SnGeSi2O8 (Pmmm) by rigid-ion Morse (force field) → cell volume per atom 10 Å³/atom
orthorhombic ordered In0.5Ga0.5P0.5Sb0.5 (No. 25) by PBEsol → cell volume per atom 27 Å³/atom
rhombohedral ordered Ga0.2Al0.8P0.2Sb0.8 (No. 160) by MACE-MPA-0+D3(BJ) (machine-learned potential) → cell volume per atom 27 Å³/atom
rhombohedral ordered Mg0.5Zn0.5O (No. 166) by MACE-MPA-0 (machine-learned potential) → cell volume per atom 10 Å³/atom
Sc4AlGaN6 (C2/m) by r²SCAN+D3(BJ) → cell volume per atom 10 Å³/atom
orthorhombic B2CaLi4O6 (No. 58) by PBE → cell volume per atom 10 Å³/atom
rutile vanadium(IV) oxide (No. 136) by PBEsol → cell volume per atom 10 Å³/atom; vs measured: volume 9.77 Å³/atom (diffraction)
trigonal B2NP (No. 156) by PET-OMAD-S (machine-learned potential) → cell volume per atom 9 Å³/atom
trigonal Co2PdSi6 (No. 164) by CHGNet 0.3.0 (machine-learned potential) → cell volume per atom 14 Å³/atom
TaNbMo2Se8 (Pmm2) by GFN1-xTB (tight binding) (remark: doubtful: it relaxed to a cell whose proportions differ from the given one's by over 8%) → cell volume per atom 19 Å³/atom
tetragonal HfO8SiTiZr (No. 119) by MACE-MPA-0 (machine-learned potential) → cell volume per atom 12 Å³/atom
monoclinic ordered Si0.5Ge0.5 (No. 8) by PET-MAD-S 1.6 (machine-learned potential) → cell volume per atom 21 Å³/atom
tetragonal ordered Ba0.5Sr0.5TiO3 (No. 123) by MACE-MPA-0 (machine-learned potential) → cell volume per atom 13 Å³/atom
trigonal ordered InSe0.5S0.5 (No. 164) by PBE+D3(BJ) → cell volume per atom 28 Å³/atom
tetragonal titanium(IV) oxide (No. 137) by SevenNet-l3i5 (machine-learned potential) → cell volume per atom 10 Å³/atom; vs measured: TiO2 (P42/mnm): volume 10.41 Å³/atom (diffraction)
monoclinic Bi2Sb4Te9 (No. 8) by r²SCAN+D3(BJ) → cell volume per atom 34 Å³/atom